DFT results

With BEEF-vdW, we obtain for CdPt$_{5}$ (C2/m) a mean density of states in a window of roughly ±0.2 eV centred on E$_{F}$ of 1.074 states/eV per atom.

Calculations on ZnTiTa (P4/nmm) with DFT-r2SCAN yield a density of 9.885 g/cm3, a mean nearest-neighbor separation of 2.757 Å, a cell length a of 3.268 Å, a cell length c of 9.253 Å and a mean Zn-site bond distance (CN = 13) of 2.909 Å.

With DFT-PBEsol, we obtain for InPdCa$_{2}$ (P4/mmm) a V/N of 24 Å³/atom.

With LDA (VWN), we obtain for GaAuCa$_{4}$ (P4/mmm) (fixed Sr$_{4}$AuGa cell) a mean density of states in a window of roughly ±0.2 eV centred on E$_{F}$ of 0.785 states/eV per atom.

With LDA+U, we obtain for NbLuYAsO$_{8}$ (I-4m2) a calculated VBM–CBM gap of 3.9 eV.

Calculations on Mg2AlGa3O8 (Cm) with DFT-PBEsol yield a Voigt–Reuss–Hill shear modulus of 95.32 GPa, a Young's modulus E in the Hill approximation of 245.7 GPa, a frequency of the highest optical mode at Γ in the computed cell of 726.8 cm-1, a MgAl$_{2}$O$_{4}$–MgGa$_{2}$O$_{4}$ mixing energy (Cmcm endmembers as reference) of 5.082 meV atom⁻¹, an isotropic Poisson ratio (VRH) of 0.289 and a v$_{L}$ (polycrystal) of 7.774 km s⁻¹.

With DFT-HSE06, we obtain for IrTlS$_{2}$ (R-3m) a calculated smallest valence-to-conduction band gap at the same k-point of 1.426 eV.

Calculations on SrB$_{2}$C$_{2}$ (I4/mcm) with DFT-r2SCAN yield a heat of formation of -0.4 eV atom⁻¹.

Calculations on Co2ZrGe2 (I4/mmm) with PET-OMat-S (machine-learned potential) yield a V/N of 15 Å³/atom.

Calculations on Rh$_{4}$Mg$_{3}$CaN$_{4}$ (I-42m) with DFT-HSE06 yield a heat of formation of -0.3 eV atom⁻¹.

With DFT-PBEsol, we obtain for Ca$_{6}$S$_{5}$Se (C2/m) a reciprocal of the direction-averaged inverse hole effective mass of 0.458 m0, a Voigt–Reuss–Hill shear modulus of 40.61 GPa, a Young's modulus E in the Hill approximation of 99.31 GPa, an isotropic Poisson ratio (VRH) of 0.223 and a v$_{L}$ (polycrystal) of 6.257 km s⁻¹.

Calculations on HfGeSe$_{4}$ (I4$_{1}$/a) (-1.2% strain applied along the [100] axis) with DFT-PBEsol yield a V/N of 22 Å³/atom.

With vdW-DF2, we obtain for BaSiTeO$_{6}$ (P-6c2) a lowest optical phonon frequency at Γ (imaginary shown as negative) of 57.81 cm-1.

In the lab, unstrained Bi2SrO6 (P-31m) shows a = 5.541, c = 5.34 Å (diffraction). Calculations on Bi$_{2}$SrO$_{6}$ (P-31m) ((10-10)-plane biaxial strain: +4.5%) with DFT-HSE06 yield a cell length c of 5.635 Å, a density of 6.586 g/cm3, a mean nearest-neighbor separation of 2.149 Å, a d$_{min}$(Sr–first shell) of 2.622 Å, a longest Sr–X distance (X = first-shell neighbor) of 2.732 Å and an out-of-plane strain normal to (10-10) of -3.138 %.

With DFT-PBEsol, we obtain for RbK3Na2As2 (P3m1) (-3% uniaxial strain along [11-20], other dimensions held) a lowest optical phonon frequency at Γ (imaginary shown as negative) of 49.95 cm-1.

Calculations on In5GaAl2O12 (P1) (+2% biaxial strain in the (100) plane) with r2SCAN+SOC yield a calculated smallest valence-to-conduction band gap at the same k-point of 2.486 eV.

With DFT-PBEsol, we obtain for Sn$_{2}$AuInNi$_{2}$ (P-4m2) a lowest optical phonon frequency at Γ (imaginary shown as negative) of 74.63 cm-1.

With DFT-HSE06, we obtain for AlB$_{2}$N$_{3}$ (P6$_{3}$mc) (external pressure of 8 GPa) a calculated VBM–CBM gap of 5.3 eV.

Experimentally, AlMnGe (P4/nmm) has a volume of 15.15 Å³/atom (diffraction). Calculations on AlMnGe (I4mm) with WC yield a V/N of 13 Å³/atom.

With optB88-vdW, we obtain for AuPtIrTi (Pmmm) a heat of formation of -0.6 eV atom⁻¹.

Calculations on Ga$_{5}$P$_{4}$Bi (R3m) with DFT-HSE06 yield a heat of formation of -0.3 eV atom⁻¹.

Calculations on LaTiC (Pmmn) (on the lattice of LaScC) with DFT-HSE06 yield a calculated VBM–CBM gap of 0.0 eV.

Calculations on wurtzite BN (uniaxial strain ∥ [11-20]: -4.5%, transverse dimensions constant) with rSCAN yield an energy difference ΔE with respect to the unstrained lattice of 40.97 meV atom⁻¹ and a longitudinal stress in uniaxial tension (+) or compression (−) of -51.49 GPa.

Calculations on AuInSn (P42/mmc) with PET-OMAD-S (machine-learned potential) yield a lowest optical phonon frequency at Γ (imaginary shown as negative) of 38.51 cm-1.

With DFT-r2SCAN, we obtain for ordered Cd$_{0.5}$Zn$_{0.5}$Te (Cm) a calculated VBM–CBM gap of 1.4 eV.

With DFT-PBEsol, we obtain for YCo2Si2 (I4/mmm) (on the lattice of CaCo2Si2) (remark: without LO-TO splitting) a top zone-centre optical mode of 396 cm-1.

Calculations on Al$_{2}$ZnMgSr (I-4m2) with MACE-MPA-0 (machine-learned potential) (remark: without LO-TO splitting) yield a top zone-centre optical mode of 293 cm-1.

With DFT-HSE06, we obtain for AlLuK$_{2}$O$_{4}$ (P2/m) a calculated VBM–CBM gap of 4.9 eV.

With MACE-MPA-0 (machine-learned potential), we obtain for WC-type NbN (remark: without LO-TO splitting) a top zone-centre optical mode of 547 cm-1.

Calculations on GeSi$_{13}$ (R3m) with DFT (LDA) (remark: doubtful: it includes the strain energy of another functional's geometry) yield a heat of formation of 0.0 eV atom⁻¹.

Calculations on AlCuNiZr (P-3m1) with DFT-r2SCAN yield a mean density of states in a window of roughly ±0.2 eV centred on E$_{F}$ of 0.479 states/eV per atom and a relative energy E$_{rel}$ (reference: F-43m structure) of -6.81 meV atom⁻¹.

Calculations on HgLi$_{2}$SiSSe$_{3}$ (Cm) with DFT-HSE06 (remark: without LO-TO splitting) yield a top zone-centre optical mode of 503 cm-1.